First-principles data

Formula; Space group; Case; Method; Result; expt.
Sr4Hf3TiO12 (strontium hafnium titanium oxide); P-1, no. 2; (1-10) surface plane; r2SCAN meta-GGA; E_surf 1.3 J/m²; -
YbB12 (ytterbium boride); Fm-3m, no. 225; -; r2SCAN+rVV10; incompressibility 217 GPa; bulk modulus = 201.5 GPa (single crystal, 0 K, ultrasonic pulse-echo)